{"compound": "WP", "space_group": "P-6m2", "measured": "WP (Pnma): volume = 14.39 Å³/atom (diffraction)", "method": "r2SCAN", "volume per atom [A^3/atom]": 15}
{"compound": "PtZrSSe3", "system": "nanosheet", "method": "PBEsol", "remark": "doubtful", "electron affinity χ [eV]": 4.8}